Calculated properties

compound, space group, case, lab value, functional, volume [Å³/atom]
rhombohedral bismuth, -, -, "volume = 35.07 Å³/atom (78 K, diffraction)", DFT (r2SCAN), 37
Li5CdAg6Sn4, Fmm2, -2% uniaxial strain along [001], -, DFT (PBE), 19
ordered Ta0.5Nb0.5N, P-6m2, -, -, DFT (PBE), 11
Cs2RbInF6, Fm-3m, -, -, DFT (PBE), 22